Simulation summary

| Crystal | Space group | System | Theory | Remark | Result | observed |
|---|---|---|---|---|---|---|
| ReWMoTaSe₈ | Pmm2 | - | SCAN | - | density of states within about 0.4 eV of the Fermi level 0.376 states/eV per atom | - |
| C₃H₆Cl₆Si₃ | P-1 | - | r2SCAN+D3(BJ)-ATM | - | volume 17.0 Å³/atom | volume = 17.37 Å³/atom (293 K, diffraction) |
| NbGaF3 | Pm-3m | - | DFT-PBEsol | doubtful: a missing or small moment may come from starting with too little spin, or none | density of states within about 0.4 eV of the Fermi level 1.072 states/eV per atom | - |
| C10H8N2S2 | P21/c | - | r2SCAN+D3(BJ)-ATM | - | volume 10.7 Å³/atom | volume = 10.94 Å³/atom (153 K, diffraction) |
| magnesium manganese arsenide Mg₆MnAs₂ | P-62m | +0.75% uniaxial deformation along [0001] | TM | - | density of states within about 0.2 eV of the Fermi level 0.526 states/eV per atom; spin polarisation near the Fermi level -56.12 %; largest spin moment on one atom 3.614 μB; energy relative to the unstrained cell 0.244 meV/atom; uniaxial stress, positive in tension 0.405 GPa | - |
| Ta₂TiMo₅ intermetallic | I4/mmm | - | r2SCAN+SOC | - | formation energy -0.15 eV/atom | - |
| Ge₂Sn₃ZnO₆ | P4mm | - | rVV10 | - | hole mass (harmonic mean over directions) 1.341 m_e | - |
| Zn₂Ca₄N₂AsP | Pm | - | DFT-r2SCAN | - | calculated band gap 1.08 eV | - |
| Rb₂Ge₂Se₅ | P2₁/c | - | MACE-MPA-0 (machine-learned potential) | - | shear modulus (Hill average) 3.78 GPa; Young's modulus (Hill average) 9.99 GPa; Poisson's ratio (Hill average) 0.323; longitudinal speed of sound in a polycrystal 2.009 km/s; transverse speed of sound in a polycrystal 1.028 km/s; elastic Debye temperature 103.2 K | - |
| L12 Cu₃Pd | - | - | vdW-DF | - | density of states within about 0.2 eV of the Fermi level 0.355 states/eV per atom; mean Fermi velocity 7.471 10⁵ m/s | - |
| PdPtNi₆ intermetallic | P-6m2 | FM spin arrangement | BLYP | - | density of states within about 0.2 eV of the Fermi level 1.821 states/eV per atom; spin polarisation near the Fermi level -82.16 %; largest spin moment on one atom 0.695 μB | - |
| Te₂Se | P6₃mc | P63mc symmetry prior to optimization | mTASK | - | calculated smallest direct gap 1.009 eV | - |
| iron gallium nitride Fe₆Ga₂N | P4/mmm | (001) in-plane biaxial strain of +0.8% | TM | - | density of states within about 0.2 eV of the Fermi level 0.798 states/eV per atom; spin polarisation near the Fermi level -12.69 %; largest spin moment on one atom 2.253 μB | - |
| GaAl5As6 | Pmm2 | at 2 GPa | DFT-PBEsol | without LO-TO splitting | highest zone-center phonon frequency 388 cm-1 | - |
| tantalum aluminum carbide TaAl₂C₂ | P6₃/mmc | - | DFT-PBEsol | - | density of states within about 0.2 eV of the Fermi level 0.244 states/eV per atom | - |
| Sc₅Rh₄Cu intermetallic | P4/mmm | +3% shear deformation between [100] and [001] | DFT-r2SCAN | - | density of states within about 0.2 eV of the Fermi level 0.402 states/eV per atom; energy relative to the unstrained cell 2.468 meV/atom; shear stress 1.640 GPa | - |